Computed values

- ordered Ga0.5Al0.5N (P3m1), -2% isotropic strain within the (0001) plane: DFT (PBE) calculated band gap 2.95 eV
- ZrTaF6 (I4/mmm): DFT (PBE) density of states within about 0.4 eV of the Fermi level 0.753 states/eV per atom
- Sn4PbGe3 (Pm): DFT (PBE) formation energy 0.08 eV/atom
- ZrSnGe4Si2O16 (Cm), -1.6% uniaxial strain along [001]: DFT (r2SCAN) volume 9.6 Å³/atom
- TiCo (Pm-3m), -4.5% biaxial (001) strain at constant perpendicular cell length: DFT-LDA (remark: not the ground state; doubtful) magnetic moment 0.00 μB/atom
- Hf2Ag (I4/mmm), 1.5 GPa: DFT (r2SCAN) density of states within about 0.2 eV of the Fermi level 0.356 states/eV per atom, mean Fermi velocity 5.097 10⁵ m/s
- Hf3Mo2CrN6 (P3m1), -1% uniaxial strain along [11-20]: DFT (PBEsol) (remark: not the ground state) lattice constant a 2.952 Å, lattice constant c 16.77 Å, density 11.40 g/cm³, mean distance to the nearest neighbour 2.176 Å, shortest distance from Hf to its first shell of neighbours 2.221 Å, longest distance from Hf to its first shell of neighbours 2.269 Å
- KFeSSe (Cc): DFT (PBE) (remark: not the ground state) magnetic moment 0.67 μB/atom
- Mn4Se3Te, sheet, -0.75% uniaxial strain along a shortest lattice vector: SevenNet-0 (machine-learned potential) energy relative to the unstrained cell 0.227 meV/atom, uniaxial stress, positive in tension -0.291 N/m
- Sn2Ge3Si7 (P3m1): DFT (r2SCAN) volume 22.9 Å³/atom
- TiVO4 (Cmmm), -0.8% biaxial strain in the (100) plane: DFT (PBE) calculated band gap 0.00 eV
- WMoO6 (P21), +0.75% uniaxial strain along [100]: DFT (r2SCAN) lattice constant a 3.961 Å, density 5.661 g/cm³, mean distance to the nearest neighbour 1.782 Å, shortest distance from W to its first shell of neighbours 1.765 Å, longest distance from W to its first shell of neighbours 2.202 Å
- NiSi (Pmmn), -2.25% [100] uniaxial strain: DFT-LDA lowest optical phonon at the zone centre (negative if imaginary) 177.3 cm⁻¹
- InTe (Fm-3m), -3% [001] uniaxial strain: PET-OMat-S (machine-learned potential) (remark: without LO-TO splitting) highest zone-center phonon 105 cm-1
- KRbMn2F6 (Fm-3m): DFT (PBE) magnetic moment 0.00 μB/atom
- Cd2ZnS2Se (P3m1): PET-OMAD-S (machine-learned potential) elastic constant C44 18.06 GPa, Poisson's ratio (Hill average) 0.348, longitudinal speed of sound in a polycrystal 4.166 km/s, transverse speed of sound in a polycrystal 2.013 km/s, elastic Debye temperature 233.8 K
- Ca3Au8 (Im-3m): DFT (PBEsol) volume 21.8 Å³/atom
- Cd2NF (R-3m), +1.5% [0001] uniaxial strain: DFT (PBEsol) density of states within about 0.2 eV of the Fermi level 0.165 states/eV per atom, mean Fermi velocity 2.327 10⁵ m/s
- Y4Sb2S3 (P-43m): DFT-LDA formation energy -1.14 eV/atom
- L10 NiFe (P4/mmm), +3% biaxial strain in the (110) plane: DFT (PBEsol) (remark: doubtful) energy relative to the unstrained cell 12.05 meV/atom
- Pd3Au3Sn2 (Pmm2), -0.8% isotropic strain within the (001) plane: DFT (r2SCAN) density of states within about 0.2 eV of the Fermi level 0.374 states/eV per atom, energy relative to the unstrained cell 0.801 meV/atom, mean in-plane stress, positive in tension -0.858 GPa
- TiMo2SnS8 (C2/m), +2.25% [100] uniaxial strain: MACE-MPA-0 (machine-learned potential) volume 20.9 Å³/atom
- B1 VC, +2% isotropic strain within the (001) plane: DFT (PBEsol) volume 9.0 Å³/atom [experiment: unstrained VC (Fm-3m): volume 9.14 Å³/atom (diffraction)]
- hexagonal BN, +0.5% isotropic strain within the (0001) plane: rev-vdW-DF2 (remark: doubtful) hole mass (harmonic mean over directions) 0.959 m_e